Simulation summary

Crystal	Space group	Case	Theory	Remark	Volume [Å³ per atom]	measured
purple plague (AuAl2)	-	+1% [111] uniaxial strain	PET-OMAD-S (machine-learned potential)	-	18.1	unstrained AuAl2 (Fm-3m): volume = 18.00 Å³/atom (diffraction)
LaAgOS	P3m1	-	DFT-PBEsol	-	21.4	LaAgOS (P4/nmm): volume = 18.53 Å³/atom (diffraction)
AuSbSSe	R3m	at 3 GPa	DFT-PBEsol	-	25.9	-
CrZnSSe	Cm	-	MACE-MPA-0 (machine-learned potential)	not the ground state; doubtful	22.6	-
Co3NiSi4	R3	-	r2SCAN+rVV10	-	10.6	-
cuprite-type Ag2O	Pn-3m	-	DFT-PBE	-	18.6	volume = 17.98 Å³/atom (diffraction)
AgInO2	P4/mmm	-	DFT-PBE	doubtful	24.2	AgInO2 (R-3m): volume = 14.63 Å³/atom (diffraction)
ordered Sn0.5Ge0.5Pb3	P-42m	biaxial ε_∥ = +1.5%, (001) plane	PET-MAD-S 1.6 (machine-learned potential)	-	38.6	-
KNaVF6	F-43m	biaxial ε_∥ = -1%, (001) plane	MACE-MPA-0 (machine-learned potential)	-	16.6	-
Al2NP	P3m1	at a pressure of 15 GPa	DFT-PBEsol	-	13.5	-
MoSeTe	P63mc	-	PBE+D3(BJ)	-	21.8	-
ordered Sc0.75In0.25N	Cmmm	biaxial ε_∥ = -1.2%, (001) plane	DFT (LDA)	-	11.1	-